1. Ta4WC4 [I4/m, tetragonal]: r2SCAN volume 11.8 Å³/atom
2. Ti2Ag3C [P-3m1, trigonal]: r2SCAN volume 15.3 Å³/atom
3. K2Ni9In2Sn5 [P-3m1, trigonal]: r²SCAN+rVV10 volume 18.6 Å³/atom
4. AlZr2Se2 [I4/mmm, tetragonal]: r²SCAN+rVV10 volume 20.2 Å³/atom
5. KCuTiS3 [Cmcm, orthorhombic]: r2SCAN volume 20.1 Å³/atom
6. sodium germanate (Na2GeO3) [P3_1, trigonal]: PBEsol volume 14.1 Å³/atom [observed: Na2GeO3 (Cmc21): volume 13.83 Å³/atom (diffraction)]
7. Li7Co8C32O32I [R3m]: r2SCAN volume 17.2 Å³/atom
8. GdSn22SbO48 [Cmm2]: r2SCAN volume 12.2 Å³/atom
9. La5RhSn4 [Cmcm, orthorhombic]: r2SCAN volume 30.7 Å³/atom
10. HfSn2O4 [P4_2/mbc, tetragonal]: r²SCAN+rVV10 volume 16.9 Å³/atom
11. Zn2ScTi2NbO10 [Pbcm, orthorhombic]: r2SCAN volume 12.1 Å³/atom
12. In25Se24 [C2/m]: r²SCAN+rVV10 volume 30.2 Å³/atom
13. FeGe16Si6O44(PO4) [C2]: r2SCAN volume 13.3 Å³/atom
14. AcHfPS2 [Pnma, orthorhombic]: rev-vdW-DF2 volume 23.7 Å³/atom
15. barium pyroborate (Ba2B2O5) [Pbcn, orthorhombic]: r2SCAN volume 13.8 Å³/atom
16. CuCoO2 [P63/mmc]: r²SCAN+U volume 9.8 Å³/atom [observed: CuCoO2 (R-3m): volume 10.05 Å³/atom (diffraction)]
17. ZrOSe [P2_13, cubic]: r2SCAN volume 16.6 Å³/atom
18. Rh2Pt2AlGe3 [Pm, monoclinic]: r2SCAN volume 15.6 Å³/atom
19. CsPtCuC4 [Cmme, orthorhombic]: r²SCAN+rVV10 volume 18.7 Å³/atom
20. Sr2MnCu2N [Cmmm]: r2SCAN volume 19.9 Å³/atom
21. MgZrS3 [R-3, rhombohedral]: r²SCAN+rVV10 volume 20.9 Å³/atom
22. NaTlF4 [P6_3mc, hexagonal]: r2SCAN volume 13.6 Å³/atom
23. Y2Mg10CuSi [P4/nmm, tetragonal]: r2SCAN volume 22.1 Å³/atom
24. Ba12Zn11PdZr2S28 [Fmm2, orthorhombic]: HSEsol volume 23.7 Å³/atom
25. Ta4V3B4C4 [Immm, orthorhombic]: PBEsol volume 9.8 Å³/atom
26. MgSbF5 [P2_1/c, monoclinic]: r2SCAN volume 13.7 Å³/atom
27. Li2Hg3Cd6SnTe4Se8 [P222]: r²SCAN+rVV10 volume 29.6 Å³/atom
28. Ag23CdTcSb7O32 [C2, monoclinic]: r²SCANh volume 13.7 Å³/atom
29. Sc8V7O28(NO4) [I-42m, tetragonal]: HSE06 volume 11.4 Å³/atom
30. Ba7Bi2V6O25 [P1, triclinic]: r2SCAN volume 15.4 Å³/atom
31. Cu3TiO4 [C2/m, monoclinic]: r2SCAN volume 11.8 Å³/atom
32. bismuth telluride (Bi2Te3) [R-3m, rhombohedral]: r²SCAN+rVV10 volume 38.1 Å³/atom [observed: volume 33.87 Å³/atom (diffraction)]